First-principles data

Ta2O5 (I4/mmm) was studied in HSE06@PBE, where its calculated band gap E_g equals 3.47 eV. Experiment gives Ta2O5 (phase not stated) a band gap of 4.2 eV (300 K). Within SCAN, Al2Ti (Cmmm) is found to have a calculated band gap E_g of 0.00 eV. Within GW (G₀W₀@PBEsol), GaAlN2 (Pmn21) is found to have a calculated band gap E_g of 4.37 eV. Within HSE06@PBE, Al3GaO6 (Cm) (-0.8% uniaxial strain parallel to [001]) is found to have a calculated band gap E_g of 5.74 eV. When Al3GaO6 (alloy, R-3c) is measured, the band gap is 7.88 eV (film, XPS energy-loss onset). Within LDA, AlY3O6 (R3) (+1.6% biaxial (0001) strain at constant perpendicular cell length) is found to have a calculated band gap E_g of 4.29 eV. Within PBE, Zr2SrBaO6 (Pmm2) (+0.75% (001) biaxial strain) is found to have a calculated band gap E_g of 3.19 eV. AlB5N6 (Pm) was studied in r2SCAN+rVV10, where its calculated band gap E_g equals 2.51 eV. Within r2SCAN, ScAlO3 (P3m1) (pressure: 4.5 GPa) is found to have a calculated band gap E_g of 4.57 eV.